First-principles data

Within DFT (r2SCAN), CdGa2S4 (space group #227) is found to have a hole mass (harmonic mean over directions) of 0.672 m_e. As measured, CdGa2S4 (I-4) has a hole mass of 0.59 m_e (single crystal, 10 K, analysis of measured exciton spectra). ordered AlTe0.5Se0.5 (space group #160) was studied in LDA (VWN), where its hole mass (harmonic mean over directions) equals 0.298 m_e. AlB3N4 (space group P-4m2) (-1.5% biaxial strain in the (110) plane) was studied in GFN1-xTB (tight binding), where its hole mass (harmonic mean over directions) equals 1.409 m_e, its energy relative to the unstrained cell equals 5.742 meV/atom and its mean in-plane stress, positive in tension equals -8.727 GPa. ZnSiO3 (space group #12) (under uniaxial strain of -2.25% in the [010] direction, other dimensions fixed) was studied in PW91 (remark: doubtful), where its hole mass (harmonic mean over directions) equals 1.133 m_e. Within r²SCAN+D3(BJ), Al4Se3S (space group P3m1) is found to have a hole mass (harmonic mean over directions) of 0.546 m_e. Within mBJ, In3GaAsSb3 (space group #8) is found to have a hole mass (harmonic mean over directions) of 0.075 m_e. Al2BP3 (space group P3m1) was studied in DFT (LDA), where its hole mass (harmonic mean over directions) equals 0.399 m_e. Br2Cl3F3 (space group Cm) was studied in r²SCAN+D4 (remark: doubtful), where its hole mass (harmonic mean over directions) equals 3.602 m_e.